tetragonal In5NAs4 (I-4m2) was studied in GFN1-xTB (tight binding), where its atomic volume equals 25 Å³ per atom.
Sn2Ge3Si3 (Cm) (-1.2% uniaxial strain along [100]) was studied in GFN1-xTB (tight binding), where its atomic volume equals 25 Å³ per atom.
wurtzite ZnSe (P63mc) (-1.5% biaxial strain in the (0001) plane) was studied in MS2, where its atomic volume equals 22 Å³ per atom. When unstrained ZnSe (P63mc) is measured, the volume is 22.39 Å³/atom (diffraction).
Within PBEsol, tetragonal SiO2 (I41/amd) is found to have an atomic volume of 9 Å³ per atom. When SiO2 (P3221) is measured, the volume is 12.54 Å³/atom (diffraction).
Within LDA, trigonal PbCdSSe (P3m1) is found to have an atomic volume of 31 Å³ per atom.
Within SevenNet-0 (machine-learned potential), MnP-type PdGe (Pnma) ([100] axis strained uniaxially by +0.5%) is found to have an atomic volume of 17 Å³ per atom. Experimentally, unstrained PdGe (Pnma) has a volume of 15.75 Å³/atom (diffraction).
NiZnTi2O6 (R3) (-2% uniaxial strain along [1-100]) was studied in rigid-ion Morse (force field), where its atomic volume equals 10 Å³ per atom.
alpha-Sr2CrO4 (I4/mmm) was studied in PBEsol, where its atomic volume equals 13 Å³ per atom. In the lab, Sr2CrO4 (Pna21) shows a volume of 14.80 Å³/atom (diffraction).
Within PBE, PrCoCd4 (Pmma) is found to have an atomic volume of 22 Å³ per atom.
Within PET-MAD-S 1.6 (machine-learned potential), orthorhombic TiGeSi (Fdd2) is found to have an atomic volume of 15 Å³ per atom.
tetragonal Pb2GaSbO6 (P4/mmm) was studied in PBEsol, where its atomic volume equals 13 Å³ per atom.
cubic perovskite BaNbO3 (ε_biax = -2% in the (001) plane) was studied in MACE-MPA-0 (machine-learned potential), where its atomic volume equals 14 Å³ per atom. Experiment gives unstrained BaNbO3 (Pm-3m) a volume of 13.18 Å³/atom (diffraction).
orthorhombic MnNi (Amm2) ([010] axis strained uniaxially by +3%) was studied in PBEsol, where its atomic volume equals 11 Å³ per atom. When unstrained MnNi (P4/mmm) is measured, the volume is 11.89 Å³/atom (diffraction).
Within PBE, arsenopyrite (FeAsS) (remark: doubtful) is found to have an atomic volume of 14 Å³ per atom. Measurements on FeAsS (P21/c) find a volume of 14.62 Å³/atom (diffraction).
AuScSeTe (P3m1) (at 2 GPa) was studied in PBE, where its atomic volume equals 28 Å³ per atom.
hexagonal TaMoS4 (P-6m2) was studied in rev-vdW-DF2, where its atomic volume equals 19 Å³ per atom.
CoZnSiO4 (Imma) (-1% biaxial strain in the (100) plane) was studied in rigid-ion Morse (force field), where its atomic volume equals 10 Å³ per atom.
Within r2SCAN, BiTiO3 (R3m) is found to have an atomic volume of 13 Å³ per atom.
IrNi3Si8 (Cmmm) was studied in PBE, where its atomic volume equals 14 Å³ per atom.
SrAg2Si2 (I4/mmm) was studied in PET-OMat-S (machine-learned potential), where its atomic volume equals 21 Å³ per atom. In experiments on it, the volume is 20.11 Å³/atom (diffraction).
Within PBEsol, trigonal WMoCSi (P3m1) is found to have an atomic volume of 12 Å³ per atom.
Within LDA, orthorhombic Pd2Au2In3Sn (Amm2) is found to have an atomic volume of 19 Å³ per atom.
tetragonal HoV9Ge4 (I4/mcm) was studied in PBE, where its atomic volume equals 16 Å³ per atom.
Within PBEsol, TaVWN3 (Amm2) (at 6 GPa) is found to have an atomic volume of 10 Å³ per atom.
B2 RuAl (Pm-3m) was studied in SevenNet-0 (machine-learned potential), where its atomic volume equals 14 Å³ per atom. As measured, it has a volume of 13.39 Å³/atom (diffraction).
Within rigid-ion Morse (force field), orthorhombic ordered Sr0.5Ca0.5O (Pnma) is found to have an atomic volume of 16 Å³ per atom.
trigonal ordered Hg0.5Zn0.5S0.5Se0.5 (P3m1) was studied in PBE, where its atomic volume equals 25 Å³ per atom.
tetragonal WReO6 (P4/mmm) (P = 3 GPa) was studied in PET-MAD-S 1.6 (machine-learned potential), where its atomic volume equals 13 Å³ per atom.
Within SevenNet-0 (machine-learned potential), cubic ordered Cd0.5Mg0.5Ga2O4 (F-43m) (ε_biax = +1% in the (001) plane) is found to have an atomic volume of 11 Å³ per atom.
trigonal CoNiIn (P3m1) (ε_biax = +2% in the (0001) plane) was studied in SevenNet-l3i5 (machine-learned potential), where its atomic volume equals 14 Å³ per atom.
Within PBEsol, cubic Cu2AuIn (F-43m) (P = 16 GPa) is found to have an atomic volume of 14 Å³ per atom.
Within PBE, tetragonal SrZrO3 ([001] axis strained uniaxially by -0.8%) is found to have an atomic volume of 14 Å³ per atom. Experiment gives unstrained SrZrO3 (Pnma) a volume of 13.79 Å³/atom (diffraction).